Computed values

| Compound | Symmetry | System | Method | Remark | Result | lab value |
|---|---|---|---|---|---|---|
| 2H-S₂Sn | - | - | rVV10 | - | volume 23.6 Å³/atom | - |
| Sn2Ge5C | Cmm2 | +1.6% biaxial strain in the (100) plane | GFN1-xTB (tight binding) | - | energy relative to the unstrained cell 3.632 meV/atom; mean in-plane stress, positive in tension 1.170 GPa | - |
| AlBN₂ | Pmn2₁ | - | PBEsol | - | shear modulus (Hill average) 166.6 GPa; Young's modulus (Hill average) 411.2 GPa; Poisson's ratio (Hill average) 0.234; Vickers hardness (empirical estimate) 25.15 GPa; longitudinal speed of sound in a polycrystal 11.86 km/s | - |
| CdZn4S3Te2 | R3m | - | HISS | - | calculated smallest direct gap 1.679 eV; hole mass (harmonic mean over directions) 0.319 m_e; shear modulus (Hill average) 27.44 GPa; Young's modulus (Hill average) 71.84 GPa; elastic constant C11 100.4 GPa; elastic constant C12 45.47 GPa | - |
| ordered Ba₀.₂₅Ca₀.₇₅Al₂ | P3m1 | - | PET-OMat-S (machine-learned potential) | - | formation energy -0.28 eV/atom | - |
| BaGaPdZn | R3m | - | LDA | doubtful: it includes the strain energy of another functional's geometry | formation energy -0.48 eV/atom | - |
| GeZr4S3Se7 | P3m1 | on the lattice of HfZr4S3Se7 | r²SCAN+rVV10 | doubtful: the gap is so narrow that the bands may be crossed or inverted | calculated band gap 0.11 eV | - |
| AsBiO₄ | I4₁/a | - | HSE06 | - | calculated band gap 4.42 eV | - |
| AgMg₆Sn | P4/mmm | on the lattice of Mg6InSn | HSE03 | - | density of states within about 0.2 eV of the Fermi level 0.390 states/eV per atom | - |
| CuNiZr₄ | I422 | - | mBEEF | - | formation energy -0.24 eV/atom | - |
| BaCaCu | I4mm | - | r²SCAN+SOC | - | calculated band gap 0.00 eV | - |
| Pt₂Se₆Sn | C2/m | - | rVV10 | - | formation energy -0.35 eV/atom | - |
| rocksalt GaN | - | +2% uniaxial strain along [001] | BEEF-vdW | - | energy relative to the unstrained cell 2.264 meV/atom; uniaxial stress, positive in tension 3.696 GPa | - |
| Si7Sn | I-42m | - | PBEsol | - | calculated smallest direct gap 0.504 eV | - |
| Al₂CuTi₃ | P3m1 | - | PET-OMAD-S (machine-learned potential) | without LO-TO splitting | highest zone-center phonon 330 cm-1 | - |
| BaZnO2 | P3121 | -3% uniaxial strain along [1-100] | HSE06 | - | lattice constant a 5.772 Å; lattice constant c 6.792 Å; density 5.847 g/cm³; mean distance to the nearest neighbour 2.097 Å; shortest distance from Zn to its first shell of neighbours 1.919 Å; longest distance from Zn to its first shell of neighbours 2.045 Å | unstrained BaZnO2 (P3121): a = 5.886, c = 6.734 Å (diffraction) |
| LuMo5 | P4/mmm | on the lattice of LaMo5 | PET-OMat-S (machine-learned potential) | - | lowest optical phonon at the zone centre (negative if imaginary) 60.46 cm⁻¹ | - |
| ordered In₀.₅GaAl₀.₅O₃ | R3̄ | at 5 GPa | PBEsol | without LO-TO splitting | highest zone-center phonon 702 cm-1 | - |
| ordered BeGeP₁.₅As₀.₅ | C2 | - | r²SCAN+rVV10+SOC | - | volume 17.9 Å³/atom | - |
| AsBiCa₄Mg₂Sb₂ | Pm | - | PBEsol | - | transverse speed of sound in a polycrystal 2.343 km/s; elastic Debye temperature 254.8 K | - |
| B₂Fe₂In | Cmmm | - | PBEsol+DMFT | not the ground state | largest lasting moment of a d shell in the paramagnet 0.733 μB; largest instantaneous moment of a d shell 1.827 μB; mass enhancement of the quasiparticles 2.123 | - |
| In | Cmcm | - | SG4 | - | volume 25.6 Å³/atom | In (I4/mmm): volume 26.02 Å³/atom (diffraction) |
| CsO₃Ta | Cmmm | - | HSE06 | - | calculated smallest direct gap 3.632 eV | - |
| CuInSn | P2₁/m | - | MACE-MPA-0 (machine-learned potential) | without LO-TO splitting | highest zone-center phonon 172 cm-1 | - |